## PrBiHf2O7 (Ima2)
HSE06 results
remark: 4f levels left out
calculated band gap: 4.65 eV

## Ag2MgSiTe4 (I-4), temperature: 600, bands: hse06, carriers: electrons, doping: 19
perturbation theory (r2SCAN) results
high-frequency dielectric constant ε∞ used in the AMSET calculation: 7.9

## Na3Al3Te2O12 (Ia-3d)
r2SCAN results
K0: 124 GPa

## CsSn3BiSb2 (Pnma), temperature: 300
r2SCAN results
lattice thermal conductivity along [001] at 300 K obtained by solving the BTE with r2SCAN force constants: 0.19 W/(m K)

## ordered Zr0.5Ti0.5Fe2 (F-43m)
phonons alone in PBEsol, with the spins held in order, at 300 K results
electron-phonon resistivity ρe-ph at T = 300 K: 34.77 μΩ·cm
phonon-limited electron MFP at 300 K: 3.9 nm

## ordered Ge3Sb1.5As0.5 (Pm), temperature: 300
Boltzmann equation in r2SCAN+rVV10 results
orientation-averaged phonon thermal conductivity at 300 K from r²SCAN Boltzmann transport calculations: 10.50 W/(m K)
vdW-corrected r2SCAN phonon thermal conductivity κph in the direction of poorest heat conduction at 300 K: 1.78 W/(m K)
r2SCAN Boltzmann-transport lattice thermal conductivity anisotropy (highest/lowest direction) at 300 K: 11.27
mean fractional phonon linewidth ⟨Γ/ω⟩ at T = 300 K from vdW-corrected r²SCAN: 0.5 %
fractional contribution of intermode tunnelling to κph at T = 300 K from the phonon Boltzmann equation in r2SCAN: 0.44 %

## rhenium dioxide (ReO2) (Pbcn)
r2SCAN results
volume: 10.4 Å³ per atom
experiment: volume 10.41 Å³/atom (diffraction)

## Fe2Sn3Sb (Fmm2)
r2SCAN results
formation energy from the elements: 0.15 eV/atom